Co₂NiCu₃Sn₆ (R-3, no. 148) | MACE-MPA-0 (machine-learned potential) | bulk modulus B0: 91 GPa
bcc barium | PET-OMAD-S (machine-learned potential) | bulk modulus B0: 7 GPa; vs measured: bulk modulus 10 GPa
Cu2HgGeSTe2Se (Cm) | PBEsol | bulk modulus B0: 61 GPa
ordered InP₀.₅As₀.₅ (P-4m2, no. 115) | PBEsol | bulk modulus B0: 60 GPa
ordered InP₀.₇₅Sb₀.₂₅ (R3m, no. 160) | PET-OMat-S (machine-learned potential) | bulk modulus B0: 50 GPa
Cs₃SO₄Cl (P-43m, no. 215) | SevenNet-0 (machine-learned potential) | bulk modulus B0: 29 GPa
ordered BeSnP₀.₅As₁.₅ (C2, no. 5) | PET-OMAD-S (machine-learned potential) | bulk modulus B0: 66 GPa
SrCaAgSb (F-43m, no. 216) | PBEsol | bulk modulus B0: 42 GPa
Sr₄As₂HBr (R-3m, no. 166) | optB88-vdW | bulk modulus B0: 26 GPa
BaMgCu (P4/nmm, no. 129) | PBEsol | bulk modulus B0: 19 GPa
InGaAlBAs₄ (I-4, no. 82) | PET-OMAD-S (machine-learned potential) | bulk modulus B0: 74 GPa
Sc3In2GaN6 (P-3m1) | PBEsol | bulk modulus B0: 203 GPa
ordered Hf₀.₅Ti₀.₅Cu₂Al (P-6m2, no. 187) | PET-OMat-S (machine-learned potential) | bulk modulus B0: 130 GPa
RuPt₂Cd (P4/mmm, no. 123) | PET-OMAD-S (machine-learned potential) | bulk modulus B0: 208 GPa
CaAgGaAl2 (I4mm) | PET-OMat-S (machine-learned potential) | bulk modulus B0: 64 GPa
Li₃BiSe₃S (Cm, no. 8) | PET-MAD-S 1.6 (machine-learned potential) | bulk modulus B0: 27 GPa